Calculated properties

GGA-PBE run on Ti3Sn (Cmcm), +1% biaxial strain in the (010) plane finished: calculated energy band gap = 0.00 eV
GGA-PBE run on HfZr₂TiSi₈ (Cm, no. 8), +4.5% shear strain between [001] and [010] finished: calculated energy band gap = 0.00 eV
LDA (VWN) run on diamond (carbon) finished: calculated energy band gap = 4.10 eV [lab value: band gap = 5.5 eV (diamond, 298 K)]
HSE06@PBE run on Zr3N4 (I-43d) finished: calculated energy band gap = 2.73 eV [lab value: Zr3N4 (phase not stated): band gap = 2.2 eV (approximate value)]
HSE06@PBE run on SnZnS₂ (R3m, no. 160), +2.4% biaxial strain in the (0001) plane, other dimensions held finished: calculated energy band gap = 1.35 eV
GGA-PBEsol run on Cd2Hg2SeSTe2 (Pmm2), -1.5% biaxial strain in the (010) plane finished: calculated energy band gap = 0.00 eV
GGA-PBEsol run on monoclinic hafnium oxide finished: calculated energy band gap = 3.96 eV [lab value: band gap = 5.31 eV (monoclinic, powder, 300 K, diffuse reflectance)]
PBE0 run on rubidium tin bromide (RbSnBr₃) (Pm3̄m, no. 221), +0.5% biaxial strain in the (111) plane finished: calculated energy band gap = 2.13 eV
GGA-PBEsol run on MgZn₃O₄ (P3m1, no. 156), +2.4% biaxial strain in the (11-20) plane, other dimensions held finished: calculated energy band gap = 1.00 eV [lab value: MgZn3O4 (alloy, P63mc): band gap = 3.83 eV (film, optical absorption)]
mBJ run on α-bismuth triborate, +2.25% biaxial strain in the (100) plane finished: calculated energy band gap = 5.24 eV [lab value: unstrained BiB3O6 (C2): band gap = 4.55 eV (single crystal)]
GGA-PBEsol run on HfZrTi₂W₈ (P3m1, no. 156), +1.2% biaxial strain in the (0001) plane finished: calculated energy band gap = 0.00 eV
GW (G0W0@PBE) run on Ga₃AlP₄ (Amm2, no. 38), at 1.5 GPa finished: calculated energy band gap = 2.11 eV
HSE03 run on Ag₂PbGeO₄ (P3̄m1, no. 164), at 4 GPa finished: calculated energy band gap = 0.00 eV
GGA-PBEsol run on Cs₂LiInBr₆ (P4/mmm, no. 123), P4/mmm order with 33% unlike pairs (remark: doubtful: the gap is so narrow that the bands may be crossed or inverted) finished: calculated energy band gap = 0.09 eV
PBE+D3(BJ) run on β-tin-type InSb (I-4m2), +1.6% biaxial strain in the (001) plane finished: calculated energy band gap = 0.00 eV [lab value: unstrained InSb (F-43m): band gap = 0.16 eV]
HSE run on Cs₂GeCl₃I₃ (R3m, no. 160), +0.75% uniaxial strain along [0001] finished: calculated energy band gap = 1.09 eV
r²SCAN run on cuprous oxide (Cu₂O) (Pn3̄m, no. 224) finished: calculated energy band gap = 0.79 eV [lab value: band gap = 2.15 eV (cuprite, time-resolved two-photon photoemission)]
HSEsol run on wurtzite magnesium telluride (P6₃mc, no. 186), -2.4% biaxial strain in the (0001) plane finished: calculated energy band gap = 3.14 eV [lab value: unstrained MgTe (β, wurtzite, P63mc): band gap = 3.49 eV (direct)]
GGA-PBE run on MgSi3 (P-6m2) finished: calculated energy band gap = 0.00 eV
GW (G0W0@PBE) run on ScAlO3 (R3m) finished: calculated energy band gap = 6.42 eV
HSEsol run on gallium selenide (GaSe), 2D form finished: calculated energy band gap = 3.01 eV
r2SCAN+rVV10 run on MoGeSi (Cmcm, no. 63), -2% biaxial strain in the (010) plane finished: calculated energy band gap = 0.00 eV
HSE06@PBE run on chalcopyrite silver indium telluride finished: calculated energy band gap = 0.85 eV [lab value: band gap = 1.04 eV]
HSEsol run on copper selenophosphate (Cu₃PSe₄) (Pmn2₁, no. 31), +1% biaxial strain in the (100) plane, other dimensions held finished: calculated energy band gap = 1.01 eV [lab value: unstrained Cu3PSe4 (Pmn21): band gap = 1.35 eV (optical band gap)]